DFT results

compound  symmetry  system  method  result  observed
MgCu2-type Ni2Sc (110)  -  spin-unpolarized  r2SCAN  surface energy 2.12 J/m²  -
PbCd7Be8Ge16P32 (103)  I-4, no. 82  -  r2SCAN  surface energy 0.74 J/m²  -
Al3Mn4V2  I4/mmm, no. 139  -  r2SCAN  magnetic moment 0.00 μB per atom  -
Zr6As2O  C2/m, no. 12  Co_i  PBEsol  binding energy of one added Co atom -0.86 eV; volume that one added Co atom takes up 14.4 Å³; change of the cell's net moment with one Co atom added 0.00 μB  -
Sr12Al14O33  I-4  Zn on Al's site  r2SCAN, against HSE06's band edges  defect's acceptor level, above the valence-band top 1.22 eV; defect's deepest level, from the nearer band edge 1.22 eV  -
wadeite-type TiK2Si3O9  -  -  r2SCAN  depth of the self-trapped hole's level 2.32 eV; hole self-trapping energy 0.881 eV  -
BiB3O6  Pca21  -  r2SCAN  volume 8.8 Å³ per atom  BiB3O6 (C2): volume = 11.13 Å³/atom (diffraction)
VAcO3  Pm-3m, no. 221  -  r2SCAN+rVV10  formation energy -3.36 eV per atom  -